Calculated properties

We ran PET-MAD-S 1.6 (machine-learned potential) on a neutral Al vacancy in Pd3Al (space group P4/mbm) (32-atom cell, Pd-rich) and found that its defect formation energy is 1.0 eV.
When a tetragonal Ag5Ga4(100) slab (space group I4/mmm) (film thickness 9.9 Å) is calculated with HSE06 hybrid DFT (remark: doubtful), the density of states within about 0.2 eV of the Fermi level is 0.268 states/eV per atom.
When monoclinic Mn3Co2IrSi6 (space group C2/m) is calculated with optB88-vdW (remark: doubtful: it includes the strain energy of another functional's geometry), the energy of formation is -0.3 eV per atom.
When a tetragonal Hf4MoGe3(101) slab (space group I4/mcm) (film thickness 7.0 Å) is calculated with r2SCAN meta-GGA, the surface energy is 1.9 J/m².
When an orthorhombic RbHg2InTe4(010) slab (space group I222) (film thickness 8.8 Å) is calculated with HISS+SOC, the calculated smallest direct gap is 2.775 eV.
When a (0001)-oriented film of Cr3N2 (thickness of about 7 Å, with substitution of the outermost N by O) is calculated with DFT (PBEsol), the mean distance to the nearest neighbour is 1.872 Å, the height between the outermost atoms is 6.655 Å and the distance from a replaced site to the nearest atom of the rest of the film is 1.839 Å.
We ran OFR2 on Zr at the Sc position in cubic Fr2RbScF6 (space group Fm-3m) (1 in every 4 substituted) (remark: doubtful: the moment doesn't fit the electron count, so bands are partly filled on this k-mesh) and found that its net spin moment of the cell is 0.865 μB and its largest spin moment on one atom is 0.545 μB.
We ran HSE06 hybrid DFT on a monoclinic Ag2CdSiS3Te(010) slab (space group Cm) (film thickness 3.9 Å) and found that its calculated smallest direct gap is 2.817 eV.
When a neutral F vacancy (site 1 of 2) in AgCu2BiF8 (space group I-4) (24-atom cell) is calculated with DFT (PBEsol), the calculated widest gap near the Fermi level is 2.115 eV and the calculated gap between filled and empty levels is 0.000 eV.
We ran DFT (PBEsol) on tetragonal Pt8In (space group I4/mmm) and found that its bulk modulus is 260 GPa.
We ran HSE06 hybrid DFT on a neutral Fe vacancy (9-fold site) in Fe6Ga2B (space group P31m) (27-atom cell) and found that its density of states within about 0.4 eV of the Fermi level is 0.245 states/eV per atom, its spin polarisation near the Fermi level is -47.94 %, its net spin moment of the cell is 44.84 μB and its largest spin moment on one atom is 2.985 μB.
When neutral Cr on the In site in a sheet of InCrS3 (20-site supercell) is calculated with HISS (remark: doubtful), the electron affinity is 4.9 eV.
We ran optPBE-vdW on a rhombohedral MnFeNi2(11-20) slab (space group R3m) (film thickness 7.3 Å) (remark: doubtful) and found that its net moment is 0.6 μB per atom.
When a two-dimensional structure of rhombohedral GeTiTe3 (space group R-3) (1-layer slab) is calculated with r²SCAN+D3(BJ), the density of states within about 0.2 eV of the Fermi level is 0.569 states/eV per atom and the largest spin moment on one atom is 0.862 μB.
In experiments on ZrSiO4 (I41/amd), the band gap is 7.1 eV (estimate from synchrotron-excited luminescence spectra). We ran HSE06 hybrid DFT on reidite (zirconium silicate) and found that its calculated widest gap near the Fermi level is 6.051 eV and its calculated gap between filled and empty levels is 6.051 eV.
When the (001) surface of Sc2W2C3 (space group C2/m) (15.5 Å film) is calculated with r²SCAN+SOC, the work function is 4.4 eV.
We ran r2SCAN meta-GGA on the (10-10) surface of Pd2AuAgSn4 (space group P-3m1) (10.8 Å film) and found that its density of states within about 0.2 eV of the Fermi level is 0.456 states/eV per atom.
When a (001) film of ZrTiSn (about 8 Å thick (on the ordered crystal's own axes), with Pb for the outermost Sn) is calculated with MS-B86bl, the density of states within about 0.2 eV of the Fermi level is 1.386 states/eV per atom.
We ran v2-sregTM on V6CrGe (space group Pm-3) and found that its density of states within about 0.4 eV of the Fermi level is 0.940 states/eV per atom.
When orthorhombic RuNiAl12 (space group Amm2) is calculated with WC, the density of states within about 0.4 eV of the Fermi level is 0.404 states/eV per atom.
We ran PBEsol+U on a (001)-oriented film of thulium (thickness of about 8 Å, with substitution of the outermost Tm by Y) (remark: doubtful) and found that its density of states within about 0.2 eV of the Fermi level is 2.686 states/eV per atom and its spin polarisation near the Fermi level is -3.05 %.
We ran SevenNet-0 (machine-learned potential) on hexagonal TaNb6C2N5 (space group P-6m2) and found that its shear modulus (Hill average) is 133.9 GPa, its Young's modulus (Hill average) is 347.2 GPa, its elastic constant C11 is 430.2 GPa, its elastic constant C12 is 167.4 GPa, its elastic constant C13 is 180.6 GPa and its elastic constant C33 is 699.1 GPa.
When orthorhombic Cd4Hg2SeSTe4 (space group C222) is calculated with SG4, the energy of formation is -0.3 eV per atom.
When S at the I position in monoclinic H6AlO4I (space group C2/c) (1 in every 4 substituted) is calculated with HSE06 hybrid DFT, the lattice constant a is 9.438 Å, the lattice constant b is 13.49 Å, the lattice constant c is 5.204 Å, the mean distance from the doped site to its 6 nearest neighbours is 2.520 Å and the change in volume per atom is -4.079 %.
We ran DFT-LDA on Ti at the Zr position in triclinic Hf2ZrS4Se2 (space group P1) (1 in every 4 substituted) (remark: doubtful: it includes the strain energy of another functional's geometry) and found that its substitution energy is 0.7 eV.
We ran DFT-LDA on a neutral missing Co atom in tetragonal CaCo2As2 (space group I4/mmm) (25-atom simulation cell, with respect to the elemental phases) (remark: doubtful: it includes the strain energy of another functional's geometry) and found that its defect formation energy is 0.3 eV.
We ran OFR2 on cubic Cs2TaI6 (space group Fm-3m) and found that its density of states within about 0.2 eV of the Fermi level is 1.101 states/eV per atom.
When BaTiAs2O8 (space group P-3) is calculated with HSE06 hybrid DFT, the calculated band gap is 4.5 eV.
When a hexagonal Mg3Y3CuGe2(10-10) slab (space group P-62m) (film thickness 12.4 Å) is calculated with r²SCAN+D3(BJ), the surface energy is 1.5 J/m².
When a tetragonal Pt2AuGa2(100) slab (space group P4/mbm) (film thickness 11.1 Å) is calculated with HSE06 hybrid DFT, the calculated band gap is 0.0 eV.
We ran HSEsol on an orthorhombic Ca3InGa(001) slab (space group Cmcm) (film thickness 7.9 Å) and found that its calculated band gap is 0.0 eV.
We ran r²SCAN+rVV10 on a tetragonal V4Fe5Al(101) slab (space group P4/mmm) (film thickness 11.1 Å) (remark: doubtful) and found that its net moment is 0.7 μB per atom.